Calculated properties

compound & space group & case & method & calculated direct band gap [eV] & experimental value \\
\hline
Cu₂HgSiSSe₃ & Cm, monoclinic & (010) surface, thickness t = 4.0 Å & DFT-HSE06 & 2.557 & - \\
K2SrZn2S4 & C2/m & (010) surface, 4.0 Å film & PBEsol+D3(BJ) & 2.851 & - \\
indium gallium arsenide (In₃GaAs₄) & P3m1, trigonal & (112̄0) surface, thickness t = 10.5 Å & HISS+SOC & 1.651 & bulk In3GaAs4 (alloy, F-43m): band gap 0.57 eV (13 K, photoluminescence) \\
Sc2GaAlN4 & C2/m & (010) surface, 7.7 Å film & DFT (LDA) & 1.040 & - \\
silver aluminium selenide & P3m1, trigonal & - & mTASK & 2.599 & AgAlSe2 (chalcopyrite, I-42d): band gap 2.55 eV \\
Pb₄SnS₄Se & Cm, monoclinic & (010) surface, thickness t = 6.3 Å & DFT-HSE06 & 1.016 & - \\
K2HgGeSe4 & I-42m & - & DFT-PBEsol & 1.478 & - \\
sodium thallium oxide (NaTlO₂) & I4₁/amd, tetragonal & (101) surface, thickness t = 8.5 Å & DFT-HSE06 & 2.378 & - \\